Computed values

formula & space group & system & functional & remark & V/N [Å³/atom] & experiment \\
\hline
Ir$_6$Ge$_2$Si & No. 189 & - & DFT-PBEsol & - & 14 & - \\
Sc4RuRh & I422 & at 4 GPa & PET-OMat-S (machine-learned potential) & - & 19 & - \\
Cd$_2$Mg$_5$S$_4$Se$_3$ & No. 160 & - & DFT (r2SCAN) & - & 25 & - \\
C5H13N3O3 & P-1 & -1% biaxial strain in the (001) plane & r2SCAN+D3(BJ) & - & 9 & unstrained C5H13N3O3 (P-1): volume = 9.02 Å³/atom (120 K, diffraction) \\
HfSiO$_4$ & No. 216 & - & SCAN+rVV10 & - & 23 & HfSiO4 (I41/amd): volume = 10.73 Å³/atom (diffraction) \\
CoPdAu$_2$Sn$_4$ & No. 12 & -1.6% biaxial strain in the (100) plane & SevenNet-l3i5 (machine-learned potential) & - & 21 & - \\
Sr$_2$Co$_2$GeSi & No. 99 & - & DFT-PBEsol & - & 22 & - \\
BaAuAlF$_6$ & No. 149 & at 1.5 GPa & DFT (r2SCAN) & - & 16 & - \\
Cr$_3$FeCo$_4$ & No. 139 & +1.5% biaxial strain in the (001) plane & DFT-PBEsol & doubtful & 11 & - \\
RhLiZnGa & No. 6 & +0.75% uniaxial strain along [001] & MACE-MPA-0 (machine-learned potential) & - & 14 & - \\
Sr$_4$TaSbN$_2$O$_6$ & No. 38 & - & SevenNet-0+D3(BJ) (machine-learned potential) & - & 15 & - \\
C12H8N2Te4 & P-1 & +2% biaxial strain in the (001) plane & r2SCAN+rVV10 & - & 13 & - \\
Cd$_2$ScPd$_3$ & No. 123 & - & DFT (r2SCAN) & - & 17 & - \\
Mg2Zn3S2Te3 & R3m & - & DFT (r2SCAN) & - & 26 & - \\
BaMgAg$_2$Al & No. 5 & - & PET-OMAD-S (machine-learned potential) & - & 24 & - \\
CdI2-type HfSe$_2$ & - & +1.5% uniaxial strain along [1-100] & HSE06+D3 & - & 26 & - \\
cubic Mg$_2$Sn & - & - & DFT (LDA) & - & 25 & volume = 25.73 Å³/atom (diffraction) \\
BaPb$_6$ & No. 63 & - & DFT (r2SCAN) & - & 37 & - \\
Mo$_2$AlN & No. 194 & - & DFT-PBEsol & - & 13 & - \\
orthorhombic BeSiN$_2$ & - & - & PET-MAD-S 1.6 (machine-learned potential) & - & 8 & volume = 8.36 Å³/atom (diffraction) \\
hcp Ni & No. 194 & -1% biaxial strain in the (10-10) plane & DFT (LDA) & - & 10 & unstrained Ni (Fm-3m): volume = 10.94 Å³/atom (293 K, diffraction) \\
Gd$_3$Pd$_6$In$_2$Sn$_3$ & No. 59 & - & PBE+U & - & 21 & - \\
Co$_2$MnGa & No. 123 & started as P4/mmm (form 2) & SevenNet-l3i5 (machine-learned potential) & doubtful: it relaxed to a cell whose proportions differ from the given one's by over 8% & 12 & - \\
Y$_5$Ge$_3$ & No. 193 & - & SevenNet-0 (machine-learned potential) & - & 25 & - \\
GaNbO4 & C2/m & +0.75% uniaxial strain along [100] & DFT (r2SCAN) & - & 13 & unstrained GaNbO4 (C2): volume = 12.59 Å³/atom (diffraction) \\
Ti3VS3Se5 & P3m1 & +3% uniaxial strain along [1-100] & rev-vdW-DF2 & - & 21 & - \\
BaPt$_2$Si & No. 194 & - & HISS & - & 23 & - \\
ZnCdTe$_2$ & No. 115 & -3% uniaxial strain along [110] & DFT (r2SCAN) & - & 32 & - \\
Cu$_2$CdSnS$_3$Se & No. 1 & - & PET-OMAD-S (machine-learned potential) & - & 21 & - \\
Ba$_4$Hf$_3$TiO$_{11}$ & No. 99 & - & DFT (r2SCAN) & - & 15 & - \\
MoAsF$_6$ & No. 148 & - & DFT (r2SCAN) & - & 14 & - \\
S & No. 14 & -1.2% biaxial strain in the (100) plane & PET-OMat-S+D3(BJ) (machine-learned potential) & - & 23 & unstrained S (P21/c): volume = 24.41 Å³/atom (diffraction) \\